| Formula | Symmetry | Method | Mean atomic volume [Å³/atom] | experiment |
|---|---|---|---|---|
| ordered Mg0.75Zn0.25Te | I-42m | DFT-r2SCAN | 32.5 | - |
| CaLa2S4 | I-42d | DFT-r2SCAN | 23.6 | - |
| La4Pt3Ag | Pmm2 | DFT-r2SCAN | 26.1 | - |
| NdCu3Ni4O12 | Im-3 | DFT-r2SCAN | 9.3 | - |
| MoSi2-type Hf2Cu | I4/mmm | DFT-r2SCAN | 18.5 | volume 18.64 Å³/atom (diffraction) |
| β-silver gallium oxide | - | DFT-HSE06 | 13.8 | volume 13.59 Å³/atom (293 K, diffraction) |
| PdSeO4 | C2/c | DFT-HSE06 | 16.2 | - |
| Co3Pt8 | C2/m | DFT-r2SCAN | 14.4 | - |
| zircon-type terbium chromate(V) | - | DFT-r2SCAN | 13.3 | volume 13.48 Å³/atom (diffraction) |
| FeGa2Se4 | P-3m1 | r2SCAN+rVV10 | 23.2 | - |
| La2MgSb4 | P-4m2 | vdW-DF-cx | 29.9 | - |
| Y2ZrO5 | P21/c | HSEsol | 13.0 | - |
| scheelite-type hafnium germanate | - | DFT-r2SCAN | 10.3 | volume 10.34 Å³/atom (diffraction) |
| Hf2ZrN | C2221 | DFT-r2SCAN | 17.7 | - |
| BaTe3 | P-421m | HSEsol | 33.9 | - |
| Tl4As2S5 | Cm | r2SCAN+rVV10 | 27.0 | - |
| NaLiSe | Pnma | r2SCAN+rVV10 | 19.2 | - |
| Zn2GaO2N | P63mc | DFT-r2SCAN | 11.6 | - |
| Sc4BS3 | R-3m | DFT (LDA) | 16.0 | - |
| BiTeSe4 | P2/m | rev-vdW-DF2 | 27.2 | - |
| CdBeTe2 | P-4m2 | r2SCAN+rVV10 | 28.1 | - |
| Bi2Te | P-3m1 | HSE06+D3 | 32.6 | - |
| Sc2Pd2Tl | Cmmm | DFT-r2SCAN | 19.8 | - |
| La4Ga2O9 | P21/c | DFT-r2SCAN | 16.3 | volume 16.34 Å³/atom (diffraction) |
| TaCuGe | Pnma | DFT-r2SCAN | 14.6 | - |
| Ti5Si3 | P63/mcm | DFT-r2SCAN | 15.3 | volume 15.57 Å³/atom (diffraction) |
| Sr2Al2SiO7 | Cmm2 | DFT-r2SCAN | 13.5 | - |
| Sc3As2S | Immm | DFT-r2SCAN | 19.6 | - |
| Sb3Te2S8 | C2/m | r2SCAN+rVV10 | 26.5 | - |
| manganese nickel nitride antiperovskite | - | DFT-r2SCAN | 11.7 | volume 11.74 Å³/atom (diffraction) |
| CuGeAsTe | I212121 | r2SCAN+rVV10 | 24.0 | - |
| NaCuSe2 | P21/c | r2SCANh | 21.6 | - |